Computed values

When Pd2Ni2SeSTe2 (No. 156) is calculated with DFT (PBE), the lattice constant a is 3.903 Å, the lattice constant c is 11.08 Å, the density is 7.913 g/cm³ and the mean distance to the nearest neighbour is 2.578 Å.
When TiSiO4 (P2) (+2.25% uniaxial strain along [010]) is calculated with AM05, the theoretical band gap is 3.9 eV.
We ran DFT (PBE) on RuMnCoSi (No. 216) and found that its density of states within about 0.2 eV of the Fermi level is 0.491 states/eV per atom, its mean Fermi velocity is 1.757 10⁵ m/s, its spin polarisation near the Fermi level is 97.05 % and its largest spin moment on one atom is 3.120 μB.
We ran DFT (PBEsol) on Ti6CN5 (No. 10) (+0.8% biaxial strain parallel to (001)) and found that its volume is 10 Å³ per atom.
When CoRu3Si8 (No. 47) is calculated with MACE-MPA-0 (machine-learned potential) (remark: doubtful: it relaxed to a cell whose proportions differ from the given one's by over 8%; without LO-TO splitting), the top optical phonon is 404 cm⁻¹.
We ran GFN1-xTB (tight binding) on CoNi3Si8 (No. 65) (+3% uniaxial deformation along [010]) and found that its energy relative to the unstrained cell is 0.513 meV/atom and its uniaxial stress, positive in tension is 0.168 GPa.
We ran PW91 on PdNiGe (P4/nmm) (+3% biaxial strain in the (001) plane) and found that its density of states within about 0.2 eV of the Fermi level is 0.191 states/eV per atom.
When corundum-type V2O3 (+3% uniaxial deformation along [0001]) is calculated with DFT (PBE), the volume is 10 Å³ per atom. Experiment gives unstrained V2O3 (R-3c) a volume of 9.86 Å³/atom (diffraction).
When CrFeNi2 (Pmmm) (-1.6% biaxial strain in the (001) plane) is calculated with SevenNet-l3i5 (machine-learned potential), the energy relative to the unstrained cell is 6.116 meV/atom and the mean in-plane stress, positive in tension is -5.498 GPa.
When Cu2CoSnSe4 (No. 121) (+2.4% biaxial strain parallel to (110)) is calculated with DFT (PBEsol), the spin polarisation near the Fermi level is -37.41 %, the largest spin moment on one atom is 1.804 μB, the energy relative to the unstrained cell is 7.030 meV/atom and the mean in-plane stress, positive in tension is 2.312 GPa.
When MgAuGa (No. 189) is calculated with PBEsol+U, the theoretical band gap is 0.0 eV.
We ran hybrid DFT (HSE06) on ordered Ge0.25Si0.75 (No. 156) (+1% biaxial strain parallel to (10-10)) and found that its theoretical band gap is 0.9 eV.
When Mo4S5Se3 (Pm) (+1.6% biaxial strain in the (001) plane) is calculated with PBE+D3(BJ), the hole mass (harmonic mean over directions) is 0.712 m_e, the energy relative to the unstrained cell is 6.856 meV/atom and the mean in-plane stress, positive in tension is 3.862 GPa.
When ordered AlP0.75As0.25 (No. 8) (-3.6% uniaxial deformation along [010]) is calculated with GLLB-SC, the mean electron mass is 0.33 electron masses.
We ran r²SCAN+rVV10 on 2H-WS2 (P63/mmc) and found that its bulk modulus is 61 GPa. Experimentally, WS2 (P63/mmc) has a bulk modulus of 61 GPa.
When TiPt4Te6Se4 (No. 156) is calculated with rev-vdW-DF2, the density of states within about 0.4 eV of the Fermi level is 0.389 states/eV per atom.
When ordered Ga0.5Al0.5P (No. 156) (-1.5% uniaxial deformation along [11-20]) is calculated with DFT (PBE), the mean electron mass is 0.37 electron masses.
We ran PBE+D3 on PbHgO2 (Pmma) and found that its density of states within about 0.2 eV of the Fermi level is 0.202 states/eV per atom.
We ran PET-OMat-S (machine-learned potential) on TiNbSi4 (Amm2) and found that its volume is 15 Å³ per atom.
When Hf2ZrTiO8 (No. 65) (+1.2% biaxial strain parallel to (010)) is calculated with DFT (PBEsol), the longest distance from Zr to its first shell of neighbours is 2.127 Å and the strain normal to the (010) plane is -0.513 %.
When CuAsBr4 (No. 12) is calculated with PBE+D3, the theoretical smallest direct gap is 0.252 eV.
We ran DFT (LDA) on GaYSb2 (No. 156) and found that its theoretical smallest direct gap is 0.473 eV.
We ran revPBE on Co4AgCu3 (No. 139) (uniaxial ε_[001] = +2.4%, ε⊥ = 0) and found that its net moment is 0.9 μB per atom.
We ran DFT (r2SCAN) on In5BN6 (No. 156) and found that its volume is 14 Å³ per atom.